DFT results

Compound & Symmetry & lab value & Method & Remark & Result \\
\hline
BeCu$_2$GeS$_4$ & I$\bar{4}$2m & - & HSE & - & calculated least direct gap 1.62 eV \\
Al$_5$Tm$_3$O$_{12}$ garnet & - & - & r²SCAN & 4f levels left out & calculated least direct gap 5.45 eV; calculated band gap with spin-orbit coupling 5.41 eV \\
SnGaCuS$_4$ & I$\bar{4}$ & - & HSE & - & calculated least direct gap 2.09 eV \\
Be2SeS & P-4m2 & - & HSE & - & calculated least direct gap 3.61 eV; calculated band gap with spin-orbit coupling 3.26 eV; density 3.43 g/cm³; energy above competing phases 16 meV/atom \\
Rb$_2$Te$_3$O$_7$ & P$\bar{1}$ & - & HSE & - & calculated least direct gap 4.42 eV \\
CdGaSbS & R3m & - & HSE & - & calculated least direct gap 0.91 eV \\
diamond cubic Si & Fd$\bar{3}$m & smallest direct gap 3.4 eV (diamond, approximate) & r²SCAN & - & calculated least direct gap 2.74 eV \\
Al$_4$GaCuSe$_8$ & P$\bar{4}$ & - & HSE & - & calculated least direct gap 1.71 eV \\
beta-MoMgO$_4$ & - & band gap 4.97 eV (single crystal, optical absorption edge) & HSE & - & calculated least direct gap 5.23 eV \\
SrLi$_2$Br$_4$ & C2/m & - & HSE & - & calculated least direct gap 5.79 eV; calculated band gap with spin-orbit coupling 5.68 eV \\
Al$_2$GeS & I$\bar{4}$2d & - & HSE & - & calculated least direct gap 2.14 eV; calculated band gap with spin-orbit coupling 1.76 eV \\
YAgTe2 & P-421m & density 6.45 g/cm³ (tetragonal, AgGdTe2 type, X-ray) & r²SCANh & - & calculated least direct gap 1.64 eV; calculated band gap with spin-orbit coupling 1.56 eV; density 6.27 g/cm³; energy above competing phases -2 meV/atom \\
CdCaO$_2$ & Pmma & Cd0.5Ca0.5O (alloy, Fm-3m): optical gap 2.83 eV & HSE & - & calculated least direct gap 3.10 eV; density 4.85 g/cm³; energy above competing phases 43 meV/atom \\
Ti$_3$O$_3$N$_2$ & Cmcm & - & HSE & - & calculated least direct gap 2.85 eV \\
MgBi$_4$O$_9$ & P2/c & - & HSE & - & calculated least direct gap 2.68 eV; density 8.34 g/cm³; energy above competing phases 86 meV/atom \\
Zn3Mo2O9 & P21/m & - & HSE & - & calculated least direct gap 4.58 eV \\